DFT results

compound, space group, functional, bulk modulus B [GPa], lab value
CaY₂ZrTe₆, C2/m, r²SCAN+rVV10, 30, -
YAg4SnSb2Te8, C2/m, DFT-r2SCAN, 53, -
Ni₈Cu₃Ga₄Sn₂Ge₂, Pm, DFT-r2SCAN, 145, -
Ba3NiC6, P63/m, r²SCAN+rVV10, 49, -
Co₃BeSi₂, Cmmm, DFT-r2SCAN, 236, -
Mn3CuAl3Si, Amm2, DFT-r2SCAN, 109, -
Na₁₀YSb₉Te₂₀, C2/c, DFT-r2SCAN, 33, -
Ba₂In₅As₅, Pnma, r²SCAN+rVV10, 47, -
Ca3(PO4)2, P21/c, DFT-r2SCAN, 70, "Ca3(PO4)2 (R-3m): bulk modulus = 100.2 GPa (powder, 300 K, synchrotron XRD in diamond-anvil cell to 40 GPa)"
Cu₁₁O₃, Cmme, DFT-r2SCAN, 125, -
Ba3IF5, P4/nmm, DFT-r2SCAN, 28, -
Ba2WO3F4, Cc, r²SCAN+rVV10, 71, -